First-principles data

At the DFT (r2SCAN) level, niobium in Fm-3m shows an average DOS within approximately ±0.2 eV of the Fermi level of 1.345 states/eV per atom and an average Fermi velocity of 5.376 10⁵ m/s.
According to DFT (r2SCAN), MgScGaSnN4 in Pm has a volume per atom of 13.4 A^3/atom.
At the DFT-PBEsol level, Ta2S5 in Cmmm (at 3 GPa) shows an average DOS within approximately ±0.2 eV of the Fermi level of 0.528 states/eV per atom.
According to DFT-PBEsol, AlIn2P2As in P3m1 has a calculated minimum vertical band gap of 0.584 eV.
According to DFT-PBEsol, calcite-type aluminum orthoborate (+3% biaxial strain in the (0001) plane) has a cell parameter a of 4.612 Å, a lattice parameter c of 13.51 Å, a density of 3.436 g/cm^3, a ⟨d_NN⟩ of 1.512 Å, a d_min(Al–first shell) of 1.965 Å and a maximum first-shell Al–neighbour separation r_max of 1.965 Å. Measurements on unstrained AlBO3 (R-3c) find a = 4.464, c = 13.745 Å (diffraction).
According to DFT-PBEsol, Cd10SSe9 in Cm has a conduction-band effective mass of 0.05 m0.
At the DFT-PBE level, L12 Ni3Mn shows a cell parameter a of 3.566 Å, a density of 8.460 g/cm^3, a ⟨d_NN⟩ of 2.522 Å, a d_min(Ni–first shell) of 2.522 Å and a maximum first-shell Ni–neighbour separation r_max of 2.522 Å. When Ni3Mn (Pm-3m) is measured, a = 3.593 Å (L1_2).
At the DFT-PBEsol level, a sheet of MoWO6 (remark: doubtful) shows an electron affinity χ of 7.04 eV.
At the DFT-PBE level, Al3VO6 in R3 shows an E_f of -2.73 eV/atom.
According to DFT-PBE, PtCo4Fe5 in P4/mmm has an E_f of -0.08 eV/atom.
At the DFT-PBEsol level, KCrAs2S7 in C2 (+2.4% biaxial strain in the (001) plane) shows a maximum first-shell S–neighbour separation r_max of 2.404 Å and a perpendicular strain ε_⊥ along the (001) normal of -1.406 %.
At the DFT (r2SCAN) level, TiZr2Pb3O9 in Pm shows a cell parameter a of 4.242 Å, a b lattice parameter of 4.074 Å, a lattice parameter c of 12.22 Å, a density of 7.829 g/cm^3, a ⟨d_NN⟩ of 2.053 Å and a ∠(a, c) of the conventional cell of 91.06 deg.
At the DFT-PBEsol level, silver niobate in Cmcm (+1% uniaxial strain along [001]) shows an energy difference ΔE with respect to the unstrained lattice of 1.009 meV atom⁻¹ and a σ_uniaxial (tensile > 0) of 3.061 GPa.
At the PBE+U level, V2NiCdO6 in P1 shows a cell parameter a of 5.104 Å, a b lattice parameter of 5.217 Å and a lattice parameter c of 5.616 Å.
At the DFT (LDA) level, Ti2HfPb3O9 in Cm shows a shear sound speed (polycrystalline) of 2.190 km/s and a Θ_D (elastic) of 315.0 K.
At the DFT-PBEsol level, Al8Cu2NiTi in P422 (-2.4% biaxial strain in the (110) plane) shows a volume per atom of 14.8 A^3/atom.